Computed values

crystal & symmetry & system & experimental value & functional & remark & result \\
\hline
Ga$_4$Al$_3$P$_7$ (gallium aluminum phosphide) & Imm2 & neutral Vac$_\text{Al}$ defect (site 2 of 2), supercell of 28 atoms & - & r2SCAN & doubtful: the moment doesn't fit the electron count, so bands are partly filled on this k-mesh & net spin magnetic moment per cell 2 Bohr magnetons; largest atomic spin magnetic moment 0.383 Bohr magnetons \\
MgS & P42/mnm & - & MgS (Fm-3m): volume = 17.61 Å³/atom (diffraction) & PET-MAD-S 1.6+D3(BJ) (machine-learned potential) & - & V/N 23.3 Å³ per atom \\
intermetallic CuSn$_4$ & P4/nbm & (101) slab, film thickness 6.4 Å & - & PBEsol & - & workfunction 4.18 eV \\
CsCuS & Cmcm & (100) surface, 5.3 Å film & - & HSE06 & - & ionisation energy 2.85 eV \\
anticotunnite Mg$_2$Si & - & (010) slab, film thickness 8.3 Å & - & vdW-DF2 & - & workfunction 3.97 eV \\
intermetallic Zr$_3$Ag$_5$ & P4/mmm & - & - & EAM (force field) & doubtful: it relaxed to a cell whose proportions differ from the given one's by over 8% & V/N 19.7 Å³ per atom \\
La$_5$GeSe$_4$ & I4/m & neutral Vac$_\text{La}$ defect (next to 2 Ge and 4 Se), relative to the pure elements, supercell of 30 atoms & - & r2SCAN & - & formation energy 3.36 eV \\
KCN4HO5 & Cc & neutral N vacancy (site 3 of 4), 24-atom cell & - & r2SCAN & - & average outward displacement of the defect's nearest neighbors -0.390 Å; largest displacement magnitude among host-lattice atoms 0.936 Å \\
Cs$_2$RuO$_2$Cl$_4$ & I4/mmm & (100) slab, film thickness 3.6 Å & - & r2SCAN & - & CBM depth below vacuum 4.79 eV \\
Cs$_3$CdCl$_5$ (cesium cadmium chloride) & I4/mcm & neutral Vac$_\text{Cd}$ defect, supercell of 36 atoms & - & r2SCANh & - & theoretical largest E$_g$ near the Fermi energy 2.538 eV; theoretical E$_{gap}$ (HOMO-LUMO) 2.059 eV \\
YPtAg & P21/m & - & - & PET-MAD-S 1.6 (machine-learned potential) & - & V/N 20.3 Å³ per atom \\
MnB$_3$ (manganese boride) & C2/m & - & - & r2SCAN & - & polycrystalline longitudinal sound velocity 10.16 km/s; aggregate shear-wave velocity V$_S$ 6.266 km/s; Debye temperature Θ$_D$ from the average sound velocity 1055 K \\